When orthorhombic La4O4S3 in Amm2 is calculated with r2SCAN+rVV10, the net magnetization is 0.0 Bohr magnetons per atom.
We ran r2SCAN+rVV10 on Ge2S3 in Pnma and found that its theoretical density is 3.87 g cm⁻³, its E_compound − E_competing phases is 83 meV per atom and its crystal binding energy relative to isolated atoms is 3.75 eV atom⁻¹.
When Y3FeO6 in R-3 is calculated with r2SCAN+U, the maximum magnetic moment on an individual atom is 4.07 μ_B, the saturation magnetization is 0.00 T and the energy of the lowest non-ferromagnetic order relative to the ferromagnetic state is -3.5 meV per magnetic atom.
When Lu2Co12P7 in P-6 is calculated with r2SCAN, the net magnetization is 0.3 Bohr magnetons per atom. As measured, Lu2Co12P7 (P-6) has a saturation moment per atom of 0.19 μB.
When tetragonal Bi2O2Se in I4/mmm is calculated with DD-r2SCANH with spin-orbit coupling, the minimum direct energy gap less the fundamental gap with the dielectric-dependent hybrid DD-r²SCANH is 0.85 eV.
When β-MoB is calculated with r2SCAN, the E_f is -0.5 eV atom⁻¹. In the lab, MoB (I41/amd) shows a formation enthalpy of -104 kJ/mol, or -0.538 eV per atom (at 298 K).
When orthorhombic Fe13Ga3 (111) in Amm2 is calculated with r2SCAN, the surface energy σ is 2.1 J m⁻².
When orthorhombic ZnSiAsP in I212121 is calculated with TASK, the calculated TASK lowest direct band gap minus fundamental band gap is 0.14 eV.
We ran r2SCAN on tetragonal Pd3Zn in I4/mmm and found that its E_f is -0.3 eV atom⁻¹.
We ran harmonic phonons in HSE06 (as a correction to r2SCAN's, with PBEsol+U's Born charges) on Ca2MnTiO6 in P21/c and found that its HSE06-calculated single-axis √⟨u²⟩ of O at T = 298 K is 0.074 Å and its centroid of the O partial phonon DOS (HSE06) is 430 cm^-1.
When orthorhombic Dy3CuO (132) in Cmcm is calculated with r2SCAN, the work function φ is 2.9 eV.
When rhombohedral Fe2Co2Ge in R-3m is calculated with r2SCAN, the shear modulus of elasticity is 89 GPa and the E-modulus is 229 GPa.
We ran r2SCAN on monoclinic ZnSeO3·H2O in P21/c and found that its B0 is 24 GPa.
We ran r2SCAN+U on triclinic Cu3Mo2O8(OH)2 in P-1 (remark: without scattering by spins) and found that its a-axis lattice thermal conductivity κ_lat at 300 K (r2SCAN+U, phonon BTE) is 2.22 W/mK, its b-axis κL at 300 K from the phonon BTE with r2SCAN+U is 2.10 W/mK, its r²SCAN+U Boltzmann transport lattice thermal conductivity κ_lat along [001] at 300 K is 2.59 W/mK, its lattice thermal conductivity along the most conductive direction at 300 K (BTE, r2SCAN+U) is 2.76 W/mK and its r2SCAN+U BTE mean phonon thermal conductivity at 300 K neglecting phonon-isotope scattering is 2.27 W/mK.
When WRh in Pmma is calculated with PBEsol, the net magnetization is 0.0 Bohr magnetons per atom.
When orthorhombic Ag2SiO3 in P212121 (temperature: 300, mass of: Si, mass: 72.6) is calculated with Boltzmann equation in r2SCAN, with Si's mass set to 72.6, the Tr(κph)/3 at T = 300 K from the phonon Boltzmann equation at the r2SCAN level, with one atomic species assigned a different mass is 1.42 W/mK, the r2SCAN Boltzmann-transport lattice thermal conductivity κl along the best-conducting direction at 300 K after mass substitution on one element is 1.74 W/mK, the lattice thermal conductivity along the least conductive direction at 300 K (BTE, r2SCAN, one element's atomic mass modified) is 1.12 W/mK, the lattice thermal conductivity anisotropy κ_max/κ_min at 300 K with one element's mass changed (BTE, r2SCAN) is 1.56, the orientationally averaged lattice thermal conductivity κl at 300 K with monoisotopic elements and mass substitution on one species (Peierls–Boltzmann equation, r2SCAN) is 1.43 W/mK and the mean relative phonon linewidth at 300 K (BTE, r2SCAN, one element's mass changed) is 4.11 %.